## Ag5Hf (P4/mmm), -1% biaxial strain in the (001) plane
HSE results
DOS near EF (about ±0.2 eV): 0.433 states/eV per atom
elastic strain energy: 0.884 meV atom⁻¹
mean biaxial stress (tension positive): -1.052 GPa

## La3AgN3 (P4/mmm)
r2SCAN+SOC results
enthalpy of formation: -1.2 eV/atom

## AuCaSrSb (F-43m)
AFQMC results
cohesive energy per atom: 3.389 eV/atom

## Sn2Zn2As3Sb (C2)
HISS results
cell volume per atom: 26 Å^3/atom

## AuAgCa2 (Fm-3m)
r²SCAN results
DOS near EF (about ±0.2 eV): 0.691 states/eV per atom
mean carrier speed at the Fermi energy: 6.509 10⁵ m/s
Hill-averaged shear modulus GH: 19.52 GPa
E_Hill: 51.59 GPa
second-order elastic constant C11: 70.03 GPa
second-order elastic constant C12: 37.14 GPa

## Cu3V (I4/mmm), on the lattice of VNi3
GGA-PBEsol results
total magnetic moment per atom: 0.2 μB/atom

## I4Br3F (Imm2)
r2SCAN+D3(BJ) results
calculated density: 4.440 g cm⁻³
⟨dNN⟩: 2.506 Å
unit-cell edge length a: 7.142 Å
lattice parameter b: 16.95 Å
c-axis lattice parameter: 4.736 Å
average nearest-neighbor distance around Br (CN = 2): 2.691 Å

## Zn2MgCdTe4 (I-4)
HISS results
theoretical bandgap: 2.6 eV

## TlBiF6 (R-3)
SevenNet-l3i5 (machine-learned potential) results
cell volume per atom: 20 Å^3/atom

## CsLiTe (Pnma)
HSE results
theoretical minimum direct band gap: 3.066 eV

## Tl3AgAs2Se2 (P-4m2)
r²SCAN results
cell volume per atom: 30 Å^3/atom

## ScLaO3 (P6_3/mmc)
r²SCAN results
cell volume per atom: 15 Å^3/atom
observed: ScLaO3 (Pnma): volume 13.31 Å³/atom (diffraction)